Computed values

We ran r2SCAN on triclinic CdCrO7S (P-1) and found that its mean atomic volume is 17.0 Å³/atom.
We ran r2SCAN on LaFeRuSi2 (I-4m2) and found that its bulk modulus K is 114 GPa.
We ran r2SCAN+rVV10 on CaSb2O4 (P4/mmm) and found that its total magnetic moment per atom is 0.00 μB/atom.
When Lu2YHfN4 (P4/mmm) is calculated with r2SCAN, the formation enthalpy is -2.01 eV per atom.
When orthorhombic CrRb2Br2Cl2 (Cmce) is calculated with r2SCAN+rVV10 fit to orders, mean field, the MFA Curie temperature from a fit to different magnetic orderings is 474 K.
We ran rev-vdW-DF2 on BaI2 (P-3m1) and found that its mean atomic volume is 50.8 Å³/atom. Experimentally, BaI2 (Pnma) has a volume of 42.18 Å³/atom (diffraction).
We ran r2SCAN+U on orthorhombic MoCrMgO4 (Imma) and found that its total magnetic moment per atom is 0.00 μB/atom.
We ran HSE06 on CsI3 (Pnma) and found that its computed band gap is 2.66 eV. Experiment gives it a band gap of 1.79 eV (single crystal).
We ran PBE on monoclinic NbBiO3Se (P21/m) and found that its formation enthalpy is -1.78 eV per atom.
When orthorhombic Pd4NiSrSb3 (Cmc21) (no spin) is calculated with r2SCAN, the ρ is 8.42 g cm⁻³, the crystal binding energy relative to isolated atoms is 3.97 eV per atom and the D(E_F) is 0.37 per eV per atom.
When tetragonal CoCrKP2 (I-4m2) (double counting: fixed, kelvin: 600) is calculated with PBEsol+DMFT at 600 K with a fixed double counting, paramagnetic, the charge gap of the paramagnetic DMFT solution is 0.0 eV, the DMFT mass renormalization is 2.3, the DMFT-calculated electronic heat capacity coefficient per f.u. is 40.4 mJ/(mol K²), the largest persistent on-site moment along one axis in the paramagnetic DMFT solution is 1.4 Bohr magnetons and the largest DMFT instantaneous local moment m_inst along the spin quantisation axis is 2.35 Bohr magnetons.
We ran PBE on half-Heusler PtDySb and found that its mean atomic volume is 24.1 Å³/atom.
We ran r2SCAN on Mn2In2O7 (Fd-3m) and found that its computed minimum direct band gap is 1.96 eV.
When tetragonal CoK5O2Se (P4/mmm) is calculated with r2SCAN+rVV10, the computed band gap is 0.78 eV.
We ran r2SCAN on monoclinic MnK4O3I2 (C2/m) and found that its mean atomic volume is 31.1 Å³/atom.
We ran r2SCAN on SrAlSi (P63/mmc) and found that its total magnetic moment per atom is 0.00 μB/atom.
When CoCu2Ga6 (I4/mmm) is calculated with r2SCAN, the mean atomic volume is 15.4 Å³/atom.
We ran r2SCAN on tetragonal VTaGe (P4/nmm) and found that its total magnetic moment per atom is 0.00 μB/atom.
When ScPt6Be3 (P63mc) is calculated with r2SCAN, the ρ is 15.00 g cm⁻³, the crystal binding energy relative to isolated atoms is 5.61 eV per atom and the D(E_F) is 0.433 per eV per atom.
We ran r2SCAN+rVV10 on tetragonal GaGd2RbS5 (I4/mcm) and found that its mean atomic volume is 22.6 Å³/atom.
When orthorhombic Mo2P3 (Cmc21) is calculated with r2SCAN, the mean atomic volume is 14.7 Å³/atom.
We ran PBE on tetragonal Ruddlesden-Popper Hf2Sr3O7 (I4/mmm) (no spin) and found that its bulk modulus K is 133 GPa.
When hexagonal PbCaLi (P-6m2) is calculated with PBE, the ρ is 5.36 g cm⁻³, the decomposition energy (negative if stable) is -22 meV atom⁻¹, the crystal binding energy relative to isolated atoms is 2.63 eV per atom and the D(E_F) is 0.36 per eV per atom.
We ran r2SCAN on orthorhombic W2TlO6 (Ima2) and found that its largest local moment is 0.23 Bohr magnetons, its magnetic polarization J is 0.08 T, its magnitude of the spin polarisation P at the Fermi energy is 100 % and its E(lowest non-FM order) − E(FM) is 12.6 meV per magnetic atom.
When tetragonal Fe2OI2 (I4/mmm) is calculated with r2SCAN, the computed minimum direct band gap is 0.64 eV.
When Co2I3Cl (P21) is calculated with r2SCAN+rVV10, the total magnetic moment per atom is 0.00 μB/atom.
We ran r2SCAN on orthorhombic NbScGe (Pnma) (remark: the magnetic order is undecided) and found that its total magnetic moment per atom is 0.19 μB/atom.
We ran PBE on PbFCl-type LaOI and found that its mean atomic volume is 29.9 Å³/atom. Experiment gives it a volume of 26.12 Å³/atom (diffraction).
When paratellurite (TeO2) is calculated with PBE, the total magnetic moment per atom is 0.00 μB/atom.
When triclinic ReCuPb2O6 (P-1) is calculated with r2SCAN, the ρ is 7.19 g cm⁻³, the decomposition energy (negative if stable) is 7 meV atom⁻¹ and the crystal binding energy relative to isolated atoms is 4.82 eV per atom.
We ran r2SCAN+U+rVV10 on Fe(OH)3·H2O (Cc) and found that its total magnetic moment per atom is 0.00 μB/atom.
When tetragonal PtOsTi2 (I4/mmm) is calculated with PBE, the mean atomic volume is 15.3 Å³/atom.